DFT results

[r2SCAN+rVV10] Ga2O3 (space group I4/mmm): cell volume per atom = 10 Å³ per atom; vs expt.: Ga2O3 (C2/m): volume = 10.44 Å³/atom (273 K, diffraction)
[r2SCAN meta-GGA] Cu3Mg2TaO6 (space group C2/m): cell volume per atom = 12 Å³ per atom
[r2SCAN+rVV10] GeTe (space group R-3m): cell volume per atom = 35 Å³ per atom; vs expt.: GeTe (Fm-3m): volume = 26.81 Å³/atom (diffraction)
[r2SCAN meta-GGA] Mg2Rh (space group I4/mmm): cell volume per atom = 17 Å³ per atom
[r2SCAN meta-GGA] Si6P2S (space group Pmma): cell volume per atom = 23 Å³ per atom
[DFT-LDA] NdOCl (space group P4/nmm): cell volume per atom = 17 Å³ per atom; vs expt.: volume = 18.25 Å³/atom (diffraction)
[r2SCAN+rVV10] CsIr2As2 (space group I4/mmm): cell volume per atom = 24 Å³ per atom
[r2SCAN+rVV10] ScSiCl (space group P4/nmm): cell volume per atom = 18 Å³ per atom
[r2SCAN meta-GGA] Ac3Al3O9H (space group P1), no spin: cell volume per atom = 11 Å³ per atom
[r2SCAN meta-GGA] Ba2PtAg (space group P21/m): cell volume per atom = 33 Å³ per atom
[r2SCAN+rVV10] Li2CN2 (space group I4/mmm): cell volume per atom = 12 Å³ per atom; vs expt.: volume = 11.78 Å³/atom (diffraction)
[r2SCAN meta-GGA] ZrIrSn (space group F-43m): cell volume per atom = 21 Å³ per atom; vs expt.: ZrIrSn (P-62m): volume = 18.88 Å³/atom (diffraction)